Within PW91, LaH2F (P6/mmm) (uniaxially strained by -3% along [11-20]) is found to have a mean atomic volume of 17.3 Å³/atom.
Within DFT-PBE, Mn2Rh3C4 (P63/mmc) is found to have a mean atomic volume of 9.8 Å³/atom.
Within PET-OMat-S (machine-learned potential), Al7N2P3As2 (Imm2) (+3% uniaxial strain along [001]) is found to have a mean atomic volume of 18.1 Å³/atom.
Within DFT-PBEsol, Pb2AsTaO6 (Amm2) (uniaxially strained by -2% along [001]) is found to have a mean atomic volume of 14.4 Å³/atom.
Within PBEsol+D3(BJ), kesterite-type SnHgCu2Se4 is found to have a mean atomic volume of 24.2 Å³/atom. In the lab, SnHgCu2Se4 (I-42m) shows a volume of 24.25 Å³/atom (diffraction).
AlGa3In2Sb6 (Cm) was studied in PET-MAD-S 1.6 (machine-learned potential), where its mean atomic volume equals 31.0 Å³/atom.
ZrSi2O6 (C222) (P = 3 GPa) was studied in PET-OMat-S+D3(BJ) (machine-learned potential), where its mean atomic volume equals 16.7 Å³/atom.
Within DFT (LDA), Pb2SrBaO6 (Cmmm) is found to have a mean atomic volume of 15.1 Å³/atom.